Calculated properties

HSE06 run on orthorhombic CaCl2 (space group Pnnm) finished: calculated min. direct gap = 6.89 eV; vs experiment: band gap 10.5 eV (single crystal, XPS and quantum yield)
r2SCAN0 run on CsCl-type CsI (space group Pm-3m) finished: calculated min. direct gap = 5.97 eV; vs experiment: band gap 6.4 eV (host lattice of activated phosphor)
G0W0@r2SCAN, plus r2SCAN's shift by spin-orbit coupling run on zinc-blende CdTe (space group F-43m), on the r2SCAN+rVV10 structure finished: calculated min. direct gap = 1.54 eV; vs experiment: band gap 1.45 eV (298 K)
an optimally tuned hybrid with spin-orbit coupling run on orthorhombic Ba2SiO4 (space group Pnma), on the r2SCAN structure finished: calculated min. direct gap = 7.69 eV
r2SCAN0 run on Pb7Bi4Se13 (space group C2/m), on the r2SCAN+rVV10 structure finished: calculated min. direct gap = 1.72 eV; vs experiment: band gap 0.29 eV (monoclinic)
revPBE run on AgBiP2S6 (space group P-1) (remark: it relaxed far from the starting structure) finished: calculated min. direct gap = 1.42 eV; vs experiment: band gap 1.7 eV (powder, 295 K, diffuse reflectance)
HSE06 run on skutterudite IrSb3 finished: calculated min. direct gap = 0.73 eV
r2SCANh run on Ba2BiFeS5 (space group Pnma) finished: calculated min. direct gap = 2.21 eV; vs experiment: band gap 1.28 eV (orthorhombic Pnma, powder, UV-vis-NIR absorption)
G0W0@PBE run on 1T-PtS2, on the r2SCAN+rVV10 structure finished: calculated min. direct gap = 1.32 eV
G0W0@HSE06 run on KSi2P3 (space group C2/c), on the r2SCAN structure finished: calculated min. direct gap = 2.23 eV
HSE06 run on cubic Li2S finished: calculated min. direct gap = 5.36 eV
DD-RSH-CAM with spin-orbit coupling run on olivine-type Mg2GeSe4, on the r2SCAN structure finished: calculated min. direct gap = 2.98 eV; vs experiment: band gap 2.02 eV (orthorhombic, single crystal)